{"formula": "tetragonal Zn4SeTe3", "sg": "No. 115", "xc": "MACE-MPA-0 (machine-learned potential)", "volume [Å³ per atom]": 28.3}
{"formula": "α-W", "xc": "PBEsol", "bulk modulus [GPa]": 327, "measured": "bulk modulus 323 GPa (298 K)"}
{"formula": "cubic InPb", "sg": "No. 221", "case": "same cell size and shape as LiPb", "xc": "PBE", "mean distance to the nearest neighbour [Å]": 3.090, "mean distance from the In site to its 8 nearest neighbours [Å]": 3.090}
{"formula": "orthorhombic VNCl", "sg": "No. 65", "case": "at a pressure of 2 GPa", "xc": "r2SCAN+D3(BJ)-ATM", "net moment [μB per atom]": 0.23}
{"formula": "SnC3O8", "sg": "C2", "xc": "r2SCAN", "mean distance from the Sn site to its 4 nearest neighbours [Å]": 2.006}
{"formula": "rhombohedral ScGaN2", "sg": "No. 166", "case": "(0001) in-plane biaxial strain of +0.5%", "xc": "PBEsol", "energy relative to the unstrained cell [meV/atom]": 0.811, "mean in-plane stress, positive in tension [GPa]": 2.535}
{"formula": "orthorhombic HfSi2O6", "sg": "No. 21", "xc": "SCAN", "remark": "doubtful: it includes the strain energy of another functional's geometry", "energy of formation [eV per atom]": -3.24}
{"formula": "cubic spinel Ga2ZnO4", "xc": "LDA", "remark": "doubtful: it includes the strain energy of another functional's geometry", "energy of formation [eV per atom]": -2.03}
{"formula": "hexagonal Ti5Ge3", "sg": "No. 193", "case": "uniaxial [0001] strain of +1.5%", "xc": "PBEsol", "volume [Å³ per atom]": 15.8, "measured": "unstrained Ti5Ge3 (P63/mcm): volume 16.06 Å³/atom (diffraction)"}
{"formula": "HgPNI2", "sg": "Amm2", "xc": "rev-vdW-DF2", "lattice constant a [Å]": 4.004, "lattice constant c [Å]": 7.110, "density [g/cm³]": 5.271, "mean distance to the nearest neighbour [Å]": 2.243, "shortest distance from I to its first shell of neighbours [Å]": 3.014, "longest distance from I to its first shell of neighbours [Å]": 3.014}
{"formula": "Li2SbNbO6", "sg": "R3", "xc": "HSEsol", "calculated band gap [eV]": 4.35}
{"formula": "GeSb2Se4", "case": "2D sheet", "xc": "revTPSS", "energy of formation [eV per atom]": -0.24}
{"formula": "CuAl3", "sg": "P4/mmm", "xc": "r2SCAN", "bulk modulus [GPa]": 106}
{"formula": "cubic Ba2PSbO6", "sg": "No. 225", "xc": "PBE", "lowest optical phonon at the zone centre (negative if imaginary) [cm⁻¹]": -153.5}
{"formula": "trigonal Sb2GaAlN4", "sg": "No. 156", "xc": "MACE-MPA-0 (machine-learned potential)", "lowest optical phonon at the zone centre (negative if imaginary) [cm⁻¹]": -59.80}
{"formula": "SrFe2As2", "sg": "I4/mmm", "xc": "PBEsol", "density of states within about 0.2 eV of the Fermi level [states/eV per atom]": 0.566, "Drude plasma energy (mean over directions) [eV]": 2.939, "Drude plasma energy (in the basal plane) [eV]": 2.914, "Drude plasma energy (along c) [eV]": 2.989, "resistivity times mean free path, ρλ (mean over directions) [10⁻¹⁶ Ω m²]": 20.55, "resistivity times mean free path, ρλ (in the basal plane) [10⁻¹⁶ Ω m²]": 21.29, "measured": "plasma energy 1.5 eV (single crystal, in the basal plane, low-frequency Drude component, above the spin density wave transition, approximate, optical reflectance), plasma energy 1.72 eV (in the basal plane, optical reflectivity)"}
{"formula": "trigonal GaIn3N4", "sg": "No. 156", "case": "shear strain of +3.6% between the [11-20] and [0001] directions", "xc": "PET-MAD-S 1.6 (machine-learned potential)", "energy relative to the unstrained cell [meV/atom]": 3.166, "shear stress [GPa]": 1.914}
{"formula": "orthorhombic TaWMo2Se8", "sg": "No. 25", "case": "(010) in-plane biaxial strain of +2%", "xc": "PBE+D3(BJ)", "energy relative to the unstrained cell [meV/atom]": 10.30, "mean in-plane stress, positive in tension [GPa]": 4.055}
{"formula": "CrVO4-type PVO4", "sg": "No. 63", "case": "(001) in-plane biaxial strain of -2.25%", "xc": "r2SCAN", "largest spin moment on one atom [μB]": 1.886, "mean in-plane stress, positive in tension [GPa]": -6.346, "measured": "unstrained PVO4 (Cmcm): ordered moment 0.8 μB (for V, 2 K, neutron powder diffraction)"}
{"formula": "NbSi3C4", "sg": "P3m1", "xc": "r2SCAN", "energy of formation [eV per atom]": -0.19}
{"formula": "SnSiGe2", "sg": "I-42d", "case": "-2% biaxial strain in the (001) plane", "xc": "PET-MAD-S 1.6 (machine-learned potential)", "energy relative to the unstrained cell [meV/atom]": 6.479, "mean in-plane stress, positive in tension [GPa]": -2.147}
{"formula": "rhombohedral SnIn2Te4", "sg": "No. 166", "xc": "LDA (VWN)", "density of states within about 0.2 eV of the Fermi level [states/eV per atom]": 0.356}
{"formula": "monoclinic GaTaSe4", "sg": "No. 10", "xc": "r2SCAN", "calculated band gap [eV]": 0.00}
{"formula": "hcp Ru", "sg": "No. 194", "case": "shear strain of +1.12% between the [0001] and [1-100] directions", "xc": "RPBE", "density of states within about 0.2 eV of the Fermi level [states/eV per atom]": 0.844, "mean Fermi velocity [10⁵ m/s]": 6.591, "energy relative to the unstrained cell [meV/atom]": 0.960, "shear stress [GPa]": 1.978}
{"formula": "orthorhombic TiSiO4", "sg": "No. 65", "xc": "PBEsol", "density [g/cm³]": 4.249, "mean distance to the nearest neighbour [Å]": 1.826, "lattice constant a [Å]": 6.239, "lattice constant b [Å]": 6.294, "lattice constant c [Å]": 2.786, "mean distance from the Ti site to its 6 nearest neighbours [Å]": 1.939}
{"formula": "monoclinic Mg4ZnS5", "sg": "No. 12", "xc": "MACE-MPA-0 (machine-learned potential)", "bulk modulus [GPa]": 73}
{"formula": "monoclinic MgZnO2", "sg": "No. 8", "case": "at a pressure of 6 GPa", "xc": "PBEsol", "volume [Å³ per atom]": 11.3}
{"formula": "wurtzite InAs", "sg": "P63mc", "case": "-3% biaxial strain in the (0001) plane", "xc": "PBE", "lowest optical phonon at the zone centre (negative if imaginary) [cm⁻¹]": 37.71}
{"formula": "cubic NaSr2O6I", "sg": "No. 225", "xc": "PBEsol", "volume [Å³ per atom]": 13.3}
{"formula": "tetragonal GeZrO4", "sg": "No. 115", "xc": "PBE+U", "mean electron mass [electron masses]": 0.26}
{"formula": "rhombohedral HfSSe", "sg": "No. 160", "case": "uniaxial [1-100] strain of -1%", "xc": "PBE+D3(BJ)", "remark": "doubtful: the gap is so narrow that the bands may be inverted", "mean electron mass [electron masses]": 0.26}
{"formula": "trigonal GeBiSb3Te7", "sg": "No. 156", "case": "uniaxially strained by -2.4% along [1-100], zero transverse strain", "xc": "rev-vdW-DF2", "remark": "doubtful: the gap is so narrow that the bands may be crossed or inverted", "calculated smallest direct gap [eV]": 0.064}